Computed values

According to DFT (r2SCAN), VO2F (C2/m) (window: 120 400) has a dominant Raman peak position (120–400 cm⁻¹ window) of 140 cm⁻¹, a dS/dΩ of the strongest Raman line within 120–400 cm⁻¹ of 455.9 10⁻⁹ per cm and steradian, a total Raman efficiency S_tot in the 120–400 cm⁻¹ window without LO lines of 1453.5 10⁻⁹ per cm and steradian, a Raman peak area ratio A(strongest, 120–400 cm⁻¹)/A(total above 50 cm⁻¹) for non-LO modes of 19 % and an ω_max(Γ) without LO-TO splitting of 1127 cm⁻¹.
According to DFT (r2SCAN), N5 Sc1 Si1 Th2 (Imma, no. 74) has a volumetric mass density of 8.35 g/cm³ and a cohesive energy per atom of 6.63 eV atom⁻¹.
At the r2SCAN+rVV10, from the Fermi surface level, B4 C3 Ni4 Y3 (I4/mmm, no. 139) shows a ⟨ħω_p⟩ of 3.20 eV.
According to r2SCAN+rVV10, tetragonal BaSnF4 has a vertical energy spacing from the valence band edge to the next band below of 0.89 eV, a minimum interband spacing to the next-higher band over near-edge electron states of 0.00 eV, a minimum splitting between the top two valence bands near the VBM of 0.19 eV, a mean effective mass m* of the heavier charge carrier of 2.51 m₀ and an electron–hole mass asymmetry (larger mean mass divided by smaller) of 3.80.
At the linear response in PBEsol level, Au1 Ra3 (Immm, no. 71) shows an electron-phonon coupling constant λ of 0.27.
According to DD-r2SCANH with spin-orbit coupling, As2 La1 (P1, no. 1) has an offset of the lowest direct gap above the band gap computed with DD-r²SCANH of 0.14 eV.
According to hybrid DFT (HSE06), Ge1 O6 Pb2 Ti1 (I4mm, no. 107) has a calculated energy gap of 3.39 eV.
At the DFT-PBEsol level, Be1 Sb2 (P-3m1, no. 164) shows an ω_log of 13.9 meV and a λ_ep⟨(ħω)²⟩ of 259 meV².
According to DFT (r2SCAN), LuMg2TaO6 (R3) has an effective mass of electrons of 3.71 m₀.
According to r2SCAN, from the optical spectrum, Ni1 Pt2 Si1 (I4/mcm, no. 140) has a free-carrier plasma frequency ω_p of 1.65 eV.
According to DFT-PBEsol, double perovskite K2NaGaF6 has a volumetric mass density of 3.36 g/cm³.
According to PET-OMat, Reuss's bound at 300 K (on a structure that the potential relaxed and DFT didn't), Pa (Fm-3m) has a bulk modulus in the Reuss approximation at room temperature computed with a machine-learned force field of 78 GPa. When Pa (Pa-I, body-centered tetragonal, I4/mmm) is measured, the bulk modulus is 118 GPa (298 K, isothermal, Birch-Murnaghan fit, high-pressure X-ray diffraction).
According to r2SCAN+rVV10, Cu4 La3 O2 P4 (I4/mmm, no. 139) has a volumetric mass density of 6.33 g/cm³, an energy above the convex hull of competing phases of -38 meV atom⁻¹, a cohesive energy per atom of 5.37 eV atom⁻¹ and a density of states at the Fermi energy of 0.27 per eV per atom.
According to DFT (r2SCAN), CuGaAlSbTe2 (Imm2) has a volumetric mass density of 5.31 g/cm³, an energy above the convex hull of competing phases of 33 meV atom⁻¹ and a cohesive energy per atom of 3.23 eV atom⁻¹.
At the DFT (r2SCAN) level, Na4Mg5Se5Cl4 (Pmmn) shows an electronic part of the relative permittivity (ε_el) of 4.01, a min ω_opt(Γ) of 22 cm⁻¹ and a wavenumber of the highest vibrational mode at the Brillouin zone center with TO–LO splitting of 310 cm⁻¹.
At the hybrid DFT (HSE06) level, B2 Bi1 O6 Sm1 (P-1, no. 2) (remark: 4f levels left out) shows a calculated smallest direct gap of 5.11 eV.
At the DFT (r2SCAN) level, chalcopyrite AgAlS2 shows a volumetric mass density of 3.89 g/cm³, an energy above the convex hull of competing phases of -79 meV atom⁻¹ and a cohesive energy per atom of 4.01 eV atom⁻¹. Experimentally, it has a density of 3.94 g/cm³ (chalcopyrite).
At the DFT (r2SCAN) level, Pd1 Pt3 S4 (Pmmm, no. 47) shows a total magnetic moment per atom of 0.00 μ_B/atom.
According to r2SCAN+rVV10, Cl2 O8 Sr1 (P4/nnc, no. 126) has a total magnetic moment per atom of 0.00 μ_B/atom.
At the r2SCAN+rVV10 level, Al2 Be3 F14 Na2 (P1, no. 1) shows a volume per atom of 12.7 A^3/atom.
At the linear response in PBEsol level, P1 W1 (I4_1md, no. 109) shows an electron-phonon coupling constant λ of 0.62. Experimentally, P1 W1 (Pnma) has an electron–phonon coupling constant of 0.453 (single crystal, by McMillan's formula, McMillan formula).
At the isotropic Eliashberg theory in PBEsol level, Al1 Cu1 Ga1 (F-43m, no. 216) shows a superconducting transition temperature from isotropic Eliashberg theory of 0.0 K.
At the r2SCAN+rVV10 level, B2 La1 Rh3 (P6/mmm, no. 191) shows a maximum plasma energy ħω_p of 7.28 eV and a plasma frequency anisotropy ω_p,max/ω_p,mid of 2.1.
According to DFT (r2SCAN), Mo1 O3 Tl1 (Pm-3m, no. 221) has a width of the transparency window above the lowest plasmon of 0.00 eV, a width of the energy window where the principal components of Re ε differ in sign of 0.00 eV, a C* (CIE L*C*h) of 31, a CIE 1976 lightness (L*) of 60, a CIE a* of -3 and a b* (yellowness/blueness) of 31.
According to DFT (r2SCAN), PtBeSi (I-42d) has a total magnetic moment per atom of 0.00 μ_B/atom.
According to DFT (r2SCAN), Ba2PdWO6 (I4/m) has a volumetric mass density of 7.65 g/cm³, an energy above the convex hull of competing phases of 60 meV atom⁻¹ and a cohesive energy per atom of 5.74 eV atom⁻¹.
According to DFT (r2SCAN), Ca1 Mg1 N2 Ni2 (P-4m2, no. 115) has a total magnetic moment per atom of 0.33 μ_B/atom.
At the G0W0@r2SCAN (with r2SCAN's spin-orbit coupling added) level, Li4LaAsI4 (I4/mmm) shows a calculated E_g^dir (G0W0+SOC) of 0.50 eV and a lowest direct bandgap relative to the fundamental bandgap (one-shot GW with spin-orbit interaction) of 0.00 eV.
According to r2SCAN+rVV10, Hg1 K4 P2 (R-3m, no. 166) has a total magnetic moment per atom of 0.00 μ_B/atom.
At the hybrid DFT (HSE06) level, Al2 Nd2 O9 Sr3 (I4/mmm, no. 139) (remark: 4f levels left out) shows a calculated smallest direct gap of 4.58 eV.
According to r2SCAN, an upper bound, Nb1 O6 Sb1 Sr2 (R3, no. 146) has a polar well depth of 48.2 meV atom⁻¹ and a polarization switching barrier of 48.2 meV atom⁻¹.
According to hybrid DFT (HSE06), zavaritskite (BiOF) (P4/nmm, no. 129) has a total magnetic moment per atom of 0.00 μ_B/atom.